First-principles data

Cd1 La1 Y2 (P4/mmm, tetragonal) by PET-MAD-S 1.6 (machine-learned potential) → cell volume per atom 30.9 Å^3/atom
K4 Pt2 S2 Se1 Te1 (Cm, monoclinic) by DFT (PBEsol) → cell volume per atom 26.4 Å^3/atom
Ir1 K1 S2 (R3m, rhombohedral), uniaxial strain ∥ [0001]: -1.5% by DFT-LDA → cell volume per atom 18.9 Å^3/atom
AuP (Imma) by DFT (PBEsol) → cell volume per atom 20.2 Å^3/atom
Al1 C1 W2 (P6$_{3}$/mmc, hexagonal), under biaxial strain of -1.5% in the (10-10) plane by optB88-vdW → cell volume per atom 13.1 Å^3/atom
2H-zinc(II) selenide, uniaxial strain ∥ [1-100]: +2% by PET-MAD-S 1.6 (machine-learned potential) → cell volume per atom 23.0 Å^3/atom [observed: unstrained ZnSe (P63mc): volume 22.39 Å³/atom (diffraction)]
Cd1 O1 Sc3 (Pm-3m, cubic) by MS1 → cell volume per atom 17.7 Å^3/atom
Mg1 O2 Sr1 (P3$_{1}$21, trigonal) by MACE-MPA-0 (machine-learned potential) → cell volume per atom 15.7 Å^3/atom
C1 Ge3 (P-4m2, tetragonal) by GFN1-xTB (tight binding) → cell volume per atom 18.3 Å^3/atom
Al1 Mn1 Os1 (P4/nmm, tetragonal) by PET-OMat-S (machine-learned potential) → cell volume per atom 12.8 Å^3/atom
Al5 As1 P2 Sb2 (R3m, rhombohedral) by MACE-MPA-0 (machine-learned potential) → cell volume per atom 24.5 Å^3/atom
Se2 Te1 (R-3m, rhombohedral), uniaxial strain ∥ [1-100]: +1% by DFT-LDA → cell volume per atom 26.8 Å^3/atom
Nb3 Pt1 Rh2 (P4/mmm, tetragonal) by HSE12s → cell volume per atom 15.5 Å^3/atom
Cs3 Pd2 Rb1 Te4 (C2, monoclinic) by PET-OMAD-S+D3(BJ) (machine-learned potential) → cell volume per atom 33.9 Å^3/atom
Au1 Ge1 La1 Zn2 (Fmm2, orthorhombic) by PET-MAD-S 1.6 (machine-learned potential) → cell volume per atom 20.0 Å^3/atom
Fe10 Mn1 V1 (C2/m, monoclinic) by PET-OMat-S (machine-learned potential) → cell volume per atom 11.5 Å^3/atom
CuInSn (P4/nmm) by r2SCAN meta-GGA → cell volume per atom 21.4 Å^3/atom
Cd1 Ti4 (Fmmm, orthorhombic) by r2SCAN meta-GGA → cell volume per atom 17.8 Å^3/atom
Li2 Na1 Rh3 Sn3 Zr3 (Imm2, orthorhombic), at a pressure of 6 GPa by DFT (PBEsol) → cell volume per atom 16.1 Å^3/atom
Ca2 Cd1 O6 Te1 (R3, rhombohedral) by B1WC → cell volume per atom 13.0 Å^3/atom
C3 S1 Se2 Y6 (C2/m, monoclinic) by HSE06 hybrid DFT → cell volume per atom 19.7 Å^3/atom
Ca1 Cl2 N2 (C2/m, monoclinic) by optB86b-vdW → cell volume per atom 25.2 Å^3/atom
Mo1 Nb2 W3 (P4/mmm, tetragonal) by optB88-vdW → cell volume per atom 16.6 Å^3/atom
TiSnPtSe6 (P3m1), +3.6% biaxial strain in the (0001) plane by r2SCAN+rVV10 → cell volume per atom 24.1 Å^3/atom